Simulation summary

crystal, space group, system, lab value, method, remark, result
InAl₄Sb₅, "R3m, No. 160", at a pressure of 2 GPa, -, DFT-PBEsol, -, hole mass (harmonic mean over directions) 0.180 m_e
YLuSi₂O₇, "C2, No. 5", -1.6% uniaxial strain parallel to [001], -, DFT-PBEsol, -, "hole mass (harmonic mean over directions) 2.369 m_e; energy relative to the unstrained cell 1.359 meV/atom; uniaxial stress, positive in tension -1.965 GPa"
Lu₂GaAlO₆, "Cm, No. 8", -, -, DFT-PBEsol, doubtful, hole mass (harmonic mean over directions) 1.681 m_e
Ta2O5, Cmmm, +1.2% biaxial strain in the (010) plane, -, DFT-PBEsol, -, "hole mass (harmonic mean over directions) 2.232 m_e; energy relative to the unstrained cell 6.081 meV/atom; mean in-plane stress, positive in tension 6.054 GPa"
Pb₂ZrHfO₆, "R3m, No. 160", -, -, DFT (LDA), -, hole mass (harmonic mean over directions) 0.716 m_e
GaN, "P6̄m2, No. 187", -, "GaN (P63mc): shear modulus 123 GPa (isotropic average of measured elastic constants), Young's modulus 290 GPa; GaN (hexagonal, P63mc): hole mass 0.8 m_e (300 K)", DFT (LDA), doubtful: it relaxed to a cell whose proportions differ from the given one's by over 8%, hole mass (harmonic mean over directions) 1.293 m_e; shear modulus (Hill average) 45.62 GPa; Young's modulus (Hill average) 121.2 GPa; elastic constant C11 439.6 GPa; elastic constant C12 310.0 GPa
GeSi9, R3m, +2% uniaxial strain along [1-100], -, GFN1-xTB (tight binding), -, hole mass (harmonic mean over directions) 0.296 m_e
RbGaH4, I-4m2, -, -, vdW-DF-cx, -, hole mass (harmonic mean over directions) 0.969 m_e
Ba₂ZrTiO₆, "P4/mmm, No. 123", "(001) plane strained biaxially by +2%, remaining dimensions unchanged", -, PW91, doubtful, hole mass (harmonic mean over directions) 1.315 m_e
NiAs-type MgTe, "P6₃/mmc, No. 194", +2% (101̄0) biaxial strain, -, DFT-r2SCAN, -, "hole mass (harmonic mean over directions) 0.394 m_e; energy relative to the unstrained cell 5.976 meV/atom; mean in-plane stress, positive in tension 1.764 GPa"
TiSi3O8, Fmm2, -, -, DFT-PBEsol, -, hole mass (harmonic mean over directions) 1.596 m_e
Sc₂F₃Cl₃, "P6̄m2, No. 187", -, -, DFT-PBEsol, doubtful, hole mass (harmonic mean over directions) 2.199 m_e
Sn₃SeO₆, "P1̄, No. 2", +1.6% (001) biaxial strain, -, DFT (LDA), doubtful, hole mass (harmonic mean over directions) 2.251 m_e
GeSi₁₅, "Amm2, No. 38", +1% (010) biaxial strain, -, GFN1-xTB (tight binding), -, "hole mass (harmonic mean over directions) 0.301 m_e; energy relative to the unstrained cell 2.260 meV/atom; mean in-plane stress, positive in tension 1.621 GPa"
Sc2LaAlO6, R3, -, -, DFT-PBEsol, doubtful, hole mass (harmonic mean over directions) 2.046 m_e
InGaPAs, P-4m2, +1.5% biaxial strain in the (001) plane, -, DFT (LDA), doubtful: the gap is so narrow that the bands may be inverted, hole mass (harmonic mean over directions) 0.060 m_e